Simulation summary

HfNb3N4 in R-3m, at 8 GPa
functional: r²SCAN
density of states N(E) averaged over approximately E_F ± 0.2 eV: 0.369 states/eV per atom

SnSi4C in P3m1, No. 156, +0.8% biaxial strain in the (0001) plane
functional: GGA-PBEsol
strain energy E_s: 0.658 meV/atom
direction-averaged in-plane stress σ_ip (positive for tension): 0.860 GPa

V2CN in P4/mmm, No. 123, -2.4% biaxial strain in the (110) plane
functional: GGA-PBE
volume: 9 A^3/atom

Fe2PtCo in Pmmm, No. 47, on the lattice of Fe2PtPd
functional: GGA-PBE
density of states N(E) averaged over approximately E_F ± 0.2 eV: 1.134 states/eV per atom
⟨v_F⟩: 2.813 10⁵ m/s
spin polarisation in the vicinity of the Fermi level: -70.93 %
maximum local spin moment: 2.867 Bohr magnetons

Ru7Co in Amm2, No. 38, -1% uniaxial strain along [001]
functional: GGA-PBEsol
longest Ru–neighbour distance in the first coordination sphere: 2.687 Å
average transverse strain: 0.256 %

LaOH in Fddd, No. 70, at 3 GPa
functional: PET-MAD-S 1.6 (machine-learned potential)
volume: 17 A^3/atom

NaAgClBr in R3m, No. 160, +1% biaxial strain in the (0001) plane
functional: PBE+D3
volume: 24 A^3/atom

CaBe2As2 in P-3m1, +1% uniaxial strain along [0001]
functional: GW (G₀W₀@PBEsol)
theoretical band gap E_g: 1.4 eV

ReNiP in Pnma, No. 62, on the lattice of MnNiP
functional: GGA-PBE
density of states N(E) averaged over approximately E_F ± 0.4 eV: 0.692 states/eV per atom

ordered W0.5Mo0.5SSe in P3m1, No. 156, +0.75% biaxial strain in the (0001) plane
functional: PBE+D3(BJ)
m_e*: 0.58 m0

Ti2AlN in P63/mmc, No. 194, +1% biaxial strain in the (10-10) plane
functional: DFT-LDA
density of states N(E) averaged over approximately E_F ± 0.2 eV: 0.466 states/eV per atom

Ba3HfTi2O9 in Amm2, No. 38, -1.2% uniaxial strain along [001]
functional: r²SCAN
m_e*: 2.01 m0

Re3B in Cmcm, No. 63, at 8 GPa
functional: GGA-PBE
lattice parameter a: 2.883 Å
unit-cell parameter b: 9.327 Å
c-axis length: 7.281 Å
density ρ: 19.32 g/cm3
avg. NN distance r_NN: 2.220 Å
minimum first-shell distance around Re: 2.207 Å
observed: Re3B (Cmcm): a = 2.89, b = 9.313, c = 7.258 Å (diffraction, on the paper's own axes); Re3B (Cmcm) at ambient pressure: density 19.4 g/cm³

CaAl2ZrO6 in R32, No. 155
functional: GGA-PBE
density ρ: 4.596 g/cm3
avg. NN distance r_NN: 1.954 Å
lattice parameter a: 5.260 Å
c-axis length: 12.72 Å
average nearest-neighbor distance at the 3-coordinate Ca site: 2.246 Å

ordered Sn0.5Ge0.5O2 in Cmmm, No. 65, +2% biaxial strain in the (001) plane
functional: PET-OMat-S (machine-learned potential)
strain energy E_s: 7.590 meV/atom
direction-averaged in-plane stress σ_ip (positive for tension): 5.185 GPa

Cd2Zn3S3Se2 in R3m
functional: GGA-PBEsol
theoretical band gap E_g: 1.2 eV